Calculated properties

crystal & symmetry & case & theory & remark & net spin moment [μ_B/atom] & experiment \\
\hline
FePt$_{3}$Cd$_{2}$ & No. 123 & - & SOGGA & - & 0.6 & - \\
Ca$_{2}$CoNi$_{3}$ & No. 12 & - & HSE06 hybrid DFT & doubtful: the cell isn't fully relaxed & 0.2 & - \\
Pd2MnGa & Fm-3m & - & optB86b-vdW & - & 1.0 & - \\
MnRu$_{5}$Sn$_{6}$ & No. 12 & - & r2SCAN+rVV10 & - & 0.5 & - \\
Y$_{2}$Mn$_{3}$OsSi$_{4}$ & No. 115 & - & PBEsol+SOC & - & 0.6 & - \\
MgMnRu$_{2}$ & No. 166 & - & HSE06 hybrid DFT & - & 0.3 & - \\
Ru$_{2}$Ag$_{2}$Co & No. 160 & spins parallel & WC & - & 0.3 & - \\
CaCo2Ge2 & I4/mmm & on the lattice of CaCo2Sn2 & AM05 & - & 0.1 & - \\
Pd$_{4}$Ni$_{3}$Ga & No. 139 & - & r2SCAN meta-GGA & - & 0.4 & - \\
YFe4Cu3O12 & Im-3 & spins parallel & HSE06 hybrid DFT & - & 0.2 & - \\
CrAu$_{6}$In & No. 123 & spins alternating (110) planes & r2SCAN meta-GGA & - & 0.0 & - \\
CaCrF$_{6}$ & No. 166 & on the lattice of SrCrF6 & rSCAN & - & 0.2 & - \\
cubic Laves phase PuPt$_{2}$ & - & - & PBEsol+SOC & - & 1.6 & - \\
RbIn$_{2}$TiCl$_{6}$ & No. 146 & +1.5% biaxial strain in the (0001) plane, other dimensions held & r2SCAN meta-GGA & - & 0.1 & - \\
CrPSe$_{4}$ & No. 12 & - & rev-vdW-DF2 & - & 0.4 & - \\
FeBr3 & R-3 & - & HSE06 hybrid DFT & - & 0.0 & - \\
Fe$_{2}$Co$_{5}$Ni & No. 139 & -3% uniaxial strain along [001] & PBEsol+SOC & - & 1.7 & - \\
L12 Fe3Ga & Pm-3m & +2% uniaxial strain along [110], other dimensions held & OFR2 & - & 1.8 & - \\
CrGeAl2 & I4/mmm & +3.6% shear strain between [100] and [001] & r2SCAN meta-GGA & - & 0.0 & - \\
NbRuCoTi & F-43m & - & DFT (PBEsol) & not the ground state & 0.4 & - \\
CsRb$_{2}$MnO$_{4}$ & No. 82 & - & PBEsol+SOC & - & 0.2 & - \\
CrRhPtPd & No. 99 & - & vdW-DF2 & - & 0.0 & - \\
TiAl3-type VPt$_{3}$ & - & -1.5% biaxial strain in the (100) plane & DFT (PBEsol) & - & 0.1 & unstrained VPt3 (I4/mmm): saturation moment per atom 0.025 μB (4.2 K, high-field magnetization to 150 kOe) \\
Fe$_{2}$Pt & No. 227 & spins parallel & EV93 & - & 1.8 & - \\